{"compound": "BaMo2TeO9", "space_group": "P21", "method": "HSE06", "computed energy band gap [eV]": 4.03}
{"compound": "MgCd3Te4", "space_group": "Amm2, No. 38", "system": "P_Te center", "method": "r²SCAN+rVV10, against HSE06's band edges", "depth of the donor charge transition level from the CBM [eV]": 1.89}
{"compound": "calcium metagermanate garnet", "method": "G₀W₀@r²SCAN, before the exciton", "computed E_g (G0W0, no excitonic correction) [eV]": 5.56}
{"compound": "MgHgS2", "space_group": "P-4m2", "method": "r2SCAN", "computed energy band gap [eV]": 1.52}
{"compound": "In5As3Se3", "space_group": "Cm", "system": "carriers: holes", "method": "HSE06 with spin-orbit coupling where it matters, at 300 K", "density of states effective mass of holes calculated with the HSE06 hybrid functional [m0]": 0.63}
{"compound": "Pb7SiO16", "space_group": "Immm, No. 71", "method": "r2SCAN", "heat of formation [eV atom⁻¹]": -1.11}
{"compound": "MnMo2Te4", "space_group": "C2/m, No. 12", "system": "double counting: following, kelvin: 600", "method": "r²SCAN+DMFT at 600 K, paramagnetic", "PM-state E_gap (DMFT) [eV]": 0.0, "max. long-lived local moment m_z (DMFT, PM phase) [Bohr magnetons]": 4.60, "maximum instantaneous local moment along a single axis (DMFT) [Bohr magnetons]": 4.68}
{"compound": "Ag2MgSiS4", "space_group": "Pc, No. 7", "method": "r2SCAN", "density [g/cm³]": 3.79, "energy relative to the most stable decomposition products [meV/atom]": 3, "cohesive energy of the solid [eV atom⁻¹]": 3.78}
{"compound": "Bi2SnSe4", "space_group": "R-3m, No. 166", "method": "HSE06+D3", "computed energy band gap [eV]": 0.52}
{"compound": "Cd24Zn7NiO32", "space_group": "Cm, No. 8", "method": "r2SCAN", "heat of formation [eV atom⁻¹]": -1.26}
{"compound": "Sc2Ni2Cu", "space_group": "Immm", "system": "(001) surface", "method": "RPBE", "E_ads(H) from RPBE [eV]": -0.40, "ΔE_ads(CO) at the RPBE level [eV]": -1.588, "ΔE_H* − ΔE_CO* from RPBE [eV]": 1.19}
{"compound": "MnIrSi", "space_group": "Pnma, No. 62", "system": "(201) face", "method": "r2SCAN", "workfunction [eV]": 4.48}
{"compound": "trirutile Cr2WO6", "method": "r²SCAN+U", "highest magnetic moment on any atom [Bohr magnetons]": 2.40, "saturation magnetic polarisation J_s [T]": 0.00, "energetic preference for ferromagnetism over the lowest-lying alternative ordering [meV per magnetic atom]": -10, "measured": "ordered moment 2.1 μB (tetragonal, for Cr, neutron diffraction)"}
{"compound": "Zr8C4N3", "space_group": "C2/m, No. 12", "method": "PBEsol", "heat of formation [eV atom⁻¹]": -1.34}
{"compound": "HfIn", "space_group": "P4/mmm, No. 123", "system": "(201) face", "method": "r²SCAN+rVV10", "surface energy per unit area [J/m2]": 1.78}
{"compound": "GeSiS4", "space_group": "I-4, No. 82", "method": "r²SCAN, without spin-orbit coupling, over all directions", "average electron effective mass [m0]": 1.03}
{"compound": "ScAl2Ge", "space_group": "I4/mmm, No. 139", "method": "r2SCAN", "mean atomic volume [Å³ per atom]": 17.3}
{"compound": "antiperovskite Eu3PbO", "system": "(110) face", "method": "r2SCAN", "workfunction [eV]": 2.40}
{"compound": "NaSn(HPO4)F", "space_group": "P21/c", "method": "r²SCAN+rVV10", "mean atomic volume [Å³ per atom]": 12.7, "measured": "NaSn(HPO4)F (Pnma): volume 13.12 Å³/atom (diffraction)"}
{"compound": "Ba3PdCd3", "space_group": "C2/m, No. 12", "method": "r2SCAN", "heat of formation [eV atom⁻¹]": -0.42}
{"compound": "In3AsO7", "space_group": "P21/m, No. 11", "method": "r2SCAN", "mean atomic volume [Å³ per atom]": 11.4}
{"compound": "CaPd5As2", "space_group": "Immm, No. 71", "system": "V_Ca^0 center, under calcium-rich conditions", "method": "r2SCAN", "defect formation enthalpy ΔH_f [eV]": 3.43}
{"compound": "Pd2Pt8Zn", "space_group": "C2/m, No. 12", "system": "Be_i center", "method": "r2SCAN", "E_bind (single Be interstitial) [eV]": 0.20, "ΔV on adding one Be atom [Å^3]": 10.1, "difference in total cell magnetic moment (with minus without one interstitial Be atom) [Bohr magnetons]": 0.00}
{"compound": "HfSiAs", "space_group": "P4/nmm, No. 129", "method": "r2SCAN", "modulus of elasticity in shear [GPa]": 87, "tensile modulus [GPa]": 213}